DFT results

Q: What does PBEsol give for the (110) surface of ZnTe (F-43m) (4.4 Å film)?
A: The ionization potential is 5.38 eV.
When the (110) surface of ZnTe (F-43m) is measured, the ionisation energy is 5.75 eV ((110) face).

Task: estimate the HSE06@PBE result for Ba1 Cd1 F1 Sb1(100) surface (P4/nmm) (9.3 Å thin film).
Answer: ionization potential 3.48 eV

Task: estimate the PBE+D3(BJ) result for a nanosheet of Mo1 S1 Se1 (Cm) (1-layer).
Answer: ionization potential 5.54 eV

Q: What does PBEsol give for Ge3 Si2 Sn1(100) surface (I-4m2) (H-terminated 4.0 Å slab)?
A: The ionization potential is 4.67 eV.

Q: What does PBE give for the (100) surface of In3PAsSb (Imm2) (10.9 Å film)?
A: The ionization potential is 4.63 eV.

Task: estimate the PBE0@PBE result for ordered Al0.75Ga0.25P(010) surface (Cm) (9.6 Å thin film).
Answer: ionization potential 6.53 eV

Q: What does LDA give for a film with its surfaces parallel to the (111) planes of Mg2 Si1 (ca. 15 Å thick, outermost magnesium exchanged for beryllium)?
A: The ionization potential is 4.90 eV.

Task: estimate the LAK result for the (100) surface of PbCaO2 (Pmma) (9.8 Å film).
Answer: ionization potential 3.55 eV